Simulation summary

At the DFT (PBE) level, Ni$_4$Ti$_4$GeSi$_3$ (space group Pm) shows a calculated bandgap of 0.0 eV.
According to rev-vdW-DF2, WVSeTe3 (space group P3m1) (on the lattice of WMoSeTe3) has a magnetic moment of 0.1 μB/atom.
According to DFT (PBE), Al$_2$GaBAs$_4$ (space group P3m1) has a V/N of 21 A^3/atom.
At the PET-OMat-S (machine-learned potential) level, Rh shows a modulus of rigidity (Hill average) of 141.7 GPa, an E$_{Hill}$ of 356.1 GPa, a C11 of 389.1 GPa, a C12 of 170.8 GPa, a C44 of 168.8 GPa and a Poisson's ratio (Voigt–Reuss–Hill average) of 0.256. Experiment gives it a shear modulus of 153 GPa, a Young's modulus of 378 GPa (fcc, 293 K, dynamic), a C11 of 413 GPa (fcc, 300 K), a C12 of 194 GPa (fcc, 300 K), a C44 of 184 GPa (single crystal) and a Poisson's ratio of 0.26 (fcc, 298 K, annealed).
At the AM05 level, NbHfSrBaO$_6$ (space group P4/nmm) shows a D(E) averaged from about 0.4 eV below to about 0.4 eV above E$_F$ of 0.226 states/eV per atom.
At the PBE+D3(BJ) level, CuAlF4 (space group Cmmm) shows a V/N of 12 A^3/atom.
At the DFT (PBEsol) level, PbGe (space group F-43m) (on the lattice of SnGe) shows a D(E) averaged from about 0.2 eV below to about 0.2 eV above E$_F$ of 0.122 states/eV per atom.
According to MACE-MPA-0 (machine-learned potential), LaIn$_6$ intermetallic (space group P4/nbm) has a lowest optical-branch frequency at the BZ center (negative for an imaginary mode) of 17.24 cm^-1.
At the LAK level, Si$_6$GeC$_5$ (space group P31m) (-1.5% uniaxial strain parallel to [11$\bar{2}$0]) shows a m$_h$* (harmonic average over directions) of 0.533 m_e.
According to MACE-MPA-0 (machine-learned potential), HfVO$_4$ (hafnium vanadium oxide) (space group I$\bar{4}$m2) (remark: without LO-TO splitting) has a highest Γ-point phonon frequency of 586 cm^-1.
At the DFT (PBEsol) level, Pb$_2$Au$_4$P$_3$Sb (space group Cm) (+2% [100] uniaxial strain, lateral dimensions fixed) shows a D(E) averaged from about 0.2 eV below to about 0.2 eV above E$_F$ of 0.352 states/eV per atom and a σ$_{uniaxial}$ (tensile > 0) of 3.189 GPa.
At the DFT (PBEsol) level, HfTiN$_2$ (hafnium titanium nitride) (space group P$\bar{6}$m2) (-1% (11$\bar{2}$0) biaxial strain) shows a V/N of 10 A^3/atom.
According to CHGNet 0.3.0 (machine-learned potential), KRbMn2O3 (space group R-3m) (remark: not the ground state) has a C44 of 4.60 GPa, a Poisson's ratio (Voigt–Reuss–Hill average) of 0.274, a v$_L$ (polycrystal) of 2.945 km/s, an aggregate shear-wave velocity V$_S$ of 1.643 km/s and a Debye temperature Θ$_D$ from the average sound velocity of 181.9 K.
At the DFT (PBE) level, Pd$_4$Cu$_5$Sn$_3$ intermetallic (space group P3m1) shows a calculated bandgap of 0.0 eV.
At the DFT (PBEsol) level, Ag2ZnSnS4 (space group I-42m) (-0.75% biaxial strain in the (110) plane) shows a strain energy of 0.855 meV/atom and a mean biaxial stress (tension positive) of -0.763 GPa.
According to HSE06 hybrid DFT, Pb2SSe (space group R-3m) (+3% biaxial strain in the (0001) plane) has a calculated direct band gap of 0.768 eV. Experimentally, unstrained PbS0.5Se0.5 (alloy, Fm-3m) has a band gap of 0.33 eV (300 K).
According to DFT-LDA, MoTiCN (space group Cm) (ε$_{biax}$ = -3.6% in the (001) plane, all other strains zero) has a D(E) averaged from about 0.4 eV below to about 0.4 eV above E$_F$ of 0.355 states/eV per atom, a strain energy of 62.51 meV/atom and a mean biaxial stress (tension positive) of -28.74 GPa.
According to PET-OMat-S (machine-learned potential), α-cristobalite SiO$_2$ (space group P4$_3$2$_1$2) has a V/N of 15 A^3/atom. Measurements on SiO2 (P43212) find a volume of 14.40 Å³/atom (338 K, diffraction).
According to DFT (PBE), a nanosheet of As$_2$Se$_3$ (uniaxial strain ε$_{xx}$ = -0.8%, x ∥ shortest lattice vector) has an ionisation energy of 4.9 eV.
At the DFT (PBEsol) level, TiSiO$_4$ (space group P6$_3$mc) shows a calculated direct band gap of 4.105 eV.
According to DFT (PBEsol), WTiO4 (space group Cmmm) (-0.5% uniaxial strain along [001]) has an a-axis length of 6.640 Å, a b-axis lattice constant of 6.870 Å, a c of 2.826 Å, a density of 7.617 g cm⁻³, a mean nearest-neighbor separation of 1.971 Å and a shortest Ti–neighbor distance in the first coordination shell of 1.963 Å.
According to DFT (PBEsol), Al$_2$AsSb (space group R3m) has a lowest optical-branch frequency at the BZ center (negative for an imaginary mode) of 56.21 cm^-1.
At the DFT-LDA level, MnFe5Se6 (space group P-3m1) (+2.4% biaxial strain in the (0001) plane) shows a V/N of 14 A^3/atom.
At the PW91 level, Sr$_2$BiTaO$_6$ (strontium bismuth tantalum oxide) (space group Pmm2) shows a calculated direct band gap of 2.158 eV.